alpha-germanium(II) sulfide, 2D sheet, number of layers: 3; LDA; electron affinity χ 3.81 eV [measured: GeS (Pnma): electron affinity = 4.11 eV (photoemission ionisation energy minus band gap)]
α-lithia (111) surface, t_film = 10.7 Å; PBE; electron affinity χ 0.99 eV
rhombohedral AgHF2 (silver hydrogen fluoride) (space group R-3m), (11-20) surface plane, t_film = 5.6 Å; PBEsol; electron affinity χ 3.92 eV
NaNbCl6 (space group P21/c), sheet, 2 layers; HSE06@PBE; electron affinity χ 4.68 eV
orthorhombic Rb2S3 (dirubidium trisulfide) (space group Cmc21), (100) surface plane, t_film = 11.3 Å; PBE+D3(BJ); electron affinity χ 2.62 eV
cubic boron monoarsenide (110) surface, t_film = 20.4 Å; LDA; electron affinity χ 4.87 eV
zincblende cadmium(II) oxide (110) surface, t_film = 7.3 Å; PBE; electron affinity χ 5.02 eV
tetragonal SiGe5 (100) surface (space group I-4m2), hydrogen-terminated film, 8.0 Å thick; PBEsol; electron affinity χ 3.38 eV
rhombohedral ordered Hg0.5Zn0.5Se (11-20) surface (space group R3m), t_film = 10.4 Å; WC; electron affinity χ 4.66 eV
orthorhombic ordered W0.5Mo0.5O3 (space group Pmn21), 2D sheet, number of layers: 2; r²SCAN+rVV10; electron affinity χ 7.46 eV
2H-WSSe (space group P63mc), 2D sheet, number of layers: 2; LDA (remark: doubtful); electron affinity χ 4.95 eV
α-stannous oxide, 2D sheet, layer number N = 1; PBEsol; electron affinity χ 2.51 eV [measured: SnO (P4/nmm): electron affinity = 3.8 eV (printed film about 4 nm thick, UPS)]
Ge2SbBiSe5 (space group P3m1), sheet, 1 layer; rev-vdW-DF2 (remark: doubtful); electron affinity χ 4.88 eV
BaSrO2 (space group P4/mmm), (110) surface, 8.0 Å film; PBE0@PBE; electron affinity χ 0.74 eV
β-tin(IV) nitride (0001) surface (space group P63/m), t_film = 6.9 Å; PBE; electron affinity χ 5.55 eV
GaTe (gallium(II) telluride), Sb-for-Te substitution in a sheet, 1-in-18 replacement; HSE06; electron affinity χ 5.08 eV
rhombohedral Al5PAs3Sb (11-20) surface (space group R3m), t_film = 8.1 Å; PBE; electron affinity χ 4.30 eV
tetragonal rutile stannic oxide (110) surface, t_film = 6.8 Å; RPBE; electron affinity χ 6.30 eV [measured: SnO2 (P42/mnm): electron affinity = 4.8 eV]
monoclinic Pb2Be2MgS5 (100) surface (space group C2/m), t_film = 6.4 Å; PBEsol; electron affinity χ 4.73 eV
rhombohedral Al2CS (11-20) surface (space group R3m), t_film = 6.9 Å; r2SCAN; electron affinity χ 3.48 eV
chalcopyrite silver gallium diselenide (110) surface (space group I-42d), t_film = 8.6 Å; PBE; electron affinity χ 4.36 eV
triclinic ScTaO4 (scandium orthotantalate) (space group P-1), (010) surface plane, t_film = 15.3 Å; r2SCAN; electron affinity χ 0.84 eV
rhombohedral ordered Mg0.4Zn0.6Te (010) surface (space group R3m), t_film = 8.7 Å; HSE06+D3(BJ)-ATM; electron affinity χ 2.93 eV
orthorhombic GaBO2S (010) surface (space group Ima2), t_film = 18.0 Å; LDA; electron affinity χ 5.35 eV